Crystal, Symmetry, Case, Method, Remark, Result, experiment
AgAlSiSe4, I-4, -, LDA, -, electron effective mass 0.21 electron masses, -
indium(II) selenide (InSe), Pnnm, -, PBEsol, doubtful: it relaxed to a cell whose proportions differ from the given one's by over 8%, volume 25.5 Å³ per atom, -
CdMg2S2Se, R3m, -, HSE06, -, calculated smallest direct gap 2.558 eV, -
NiAg2Si, I4/mmm, -, PBEsol, -, bulk modulus 147 GPa, -
NaTi2BiO6, R3, -, PBEsol, -, static dielectric constant 74.4, "Bi0.5Na0.5TiO3 (alloy, R3c): static permittivity 302.6 (ceramic, at 1 kHz)"
Cs2Rb2NaAg3S4, Fmm2, -, HSE06, -, calculated band gap 2.07 eV, -
LaScGeO5, C2/c, -, r2SCAN, -, static dielectric constant 21.3, -
germanium monophosphide (GeP), R3m, at the lattice parameters of SiP, HSE06+D3(BJ), doubtful, calculated band gap 0.41 eV, unstrained GeP (C2/m): band gap 0.9 eV
CaSrSi, F-43m, -, PBEsol, without LO-TO splitting, highest zone-center phonon 200 cm⁻¹, -
CsKPdGe2, P-6m2, (10-10)-plane biaxial strain: -1%, B3LYP, without LO-TO splitting, highest zone-center phonon 396 cm⁻¹, -
Pb5CdSe3Te3, P3m1, -, PBEsol, doubtful, mean electronic relative permittivity 24.85; long-wavelength refractive index (mean over directions) 4.985, -
ordered Mg0.5Cd0.5GeAs2, I-4, external pressure of 2 GPa, HSE06, -, calculated band gap 1.23 eV, -
ordered In0.6Ga0.2Al0.2P, R3m, -, r2SCAN, without LO-TO splitting, highest zone-center phonon 446 cm⁻¹, -
BeCd3Te4, I-42m, -, DD-r²SCANH, -, calculated smallest direct gap 2.296 eV, -
RbAgTiF6, P312, at the lattice parameters of KAgTiF6, DD-RSH-CAM, -, calculated smallest direct gap 8.787 eV, -
Nb6Cr, C2/m, +1% uniaxial strain along [100], optB86b-vdW, -, calculated band gap 0.00 eV, -
TiTaW2, Pmmm, -, EAM (force field), -, bulk modulus 209 GPa, -
ordered RhCd0.5Hg1.5, Cmmm, uniaxial strain ε = -3% along [010], PET-OMat-S (machine-learned potential), -, volume 18.6 Å³ per atom, -
Sc3Pd2Mg, P4/mmm, at the lattice parameters of Sc3Pd2Zn, PBEsol, "doubtful: the average over energy may be far from the value at the Fermi level itself, and can even change the other way", density of states within about 0.2 eV of the Fermi level 0.709 states/eV per atom, -
Mn5Os, Cmmm, -, r2SCAN, doubtful: it relaxed to a cell whose proportions differ from the given one's by over 8%, volume 13.4 Å³ per atom, -
ordered Cd0.125Hg0.375Zn0.5S, P3m1, -, Stillinger-Weber (force field), -, bulk modulus 84 GPa, -
GaAlTe2, P-6m2, -, PET-OMAD-S+D3(BJ) (machine-learned potential), -, shear modulus (Hill average) 17.95 GPa; Young's modulus (Hill average) 46.13 GPa; elastic constant C11 76.81 GPa; elastic constant C12 24.59 GPa; elastic constant C13 16.78 GPa; elastic constant C33 56.61 GPa, -
Y3Pd2Al, P4/mmm, -, PBEsol, -, lowest optical phonon at the zone centre (negative if imaginary) 67.51 cm⁻¹, -
TiAgF6, P-1, +1% biaxial strain in the (001) plane, r2SCAN, without LO-TO splitting, highest zone-center phonon 630 cm⁻¹, -